Compound & Symmetry & System & Method & Atomic volume [Å³/atom] & experiment \\
\hline
tetragonal Ba₃PbTi₂O₉ & P4mm, #99 & P = 15 GPa & PBEsol & 12.5 & - \\
rutile HfO₂ & - & - & optB86b-vdW & 12.5 & HfO2 (P21/c): volume = 11.53 Å³/atom (diffraction) \\
orthorhombic ordered Ta₁.₅Nb₀.₅O₅ & Pmm2, #25 & - & PET-OMat-S (machine-learned potential) & 12.9 & - \\
BaYAs & I4/mmm & -1% biaxial strain in the (110) plane & PBE & 28.7 & - \\
tetragonal Ir₂Ag₂AlAs & P4mm, #99 & - & LAK & 18.0 & - \\
hexagonal TiPdGe & P-62m, #189 & - & SevenNet-0 (machine-learned potential) & 16.0 & volume = 15.52 Å³/atom (293 K, diffraction) \\
tetragonal ordered Mg₀.₅Hg₀.₅I₂ & P-4m2, #115 & (001) biaxial strain, ε = -1.5% & optB88-vdW & 40.1 & - \\
monoclinic TaNbN & Cm, #8 & - & PET-OMAD-S (machine-learned potential) & 13.2 & - \\
Pt2AgCu5 & Cmmm & -0.75% biaxial strain in the (010) plane & PBEsol & 12.9 & - \\
cubic ordered GaSb₀.₂₅As₀.₇₅ & P-43m, #215 & - & PBE & 25.3 & - \\
cubic Bi₂Pb₂O₇ & Fd-3m, #227 & - & r2SCAN & 15.6 & - \\
ErRe2Fe10 & Immm & - & PBE & 13.0 & - \\
PtPdNi2Ge4 & Pm & +1.5% biaxial strain in the (001) plane & MACE-MPA-0 (machine-learned potential) & 15.5 & - \\
tetragonal CuAl & P4/mmm, #123 & - & PBEsol+D3(BJ) & 12.5 & CuAl (C2/m): volume = 14.03 Å³/atom (diffraction) \\
tetragonal CaTiO₃ & - & +0.75% strain applied along the [100] axis & PBEsol & 11.1 & unstrained CaTiO3 (I4/mcm): volume = 11.76 Å³/atom (298 K, diffraction) \\
tetragonal AsPS₄ & I-4, #82 & - & LDA & 22.1 & - \\